DFT results

With PBE, we obtain for Ca₆SnO₈ (Fm3̄m) a volume of 15 Å3/atom.
With PBEsol, we obtain for ZnHgSeTe (R3m) a volume of 28 Å3/atom.
Calculations on Bi₂MnAlO₆ (P4/mmm) (8 GPa) with PBE yield a volume of 11 Å3/atom.
With LDA, we obtain for YIr₂Si₂ (I4/mmm) (6 GPa) a volume of 15 Å3/atom. In experiments on YIr2Si2 (P4/nmm) at ambient pressure, the volume is 16.12 Å³/atom (293 K, diffraction).
With PBEsol, we obtain for Hf₃Nb₂O₁₀ (I4/mmm) a volume of 10 Å3/atom.
Calculations on ordered Sn₀.₂₅Si₀.₇₅O₂ (P3m1) with r2SCAN yield a volume of 19 Å3/atom.
With PBEsol, we obtain for MgSnAs2 (R3m) (-4.5% uniaxial strain along [0001]) a volume of 27 Å3/atom.
Calculations on B₄N₃As (P6̄m2) with r2SCAN+D3(BJ) yield a volume of 11 Å3/atom.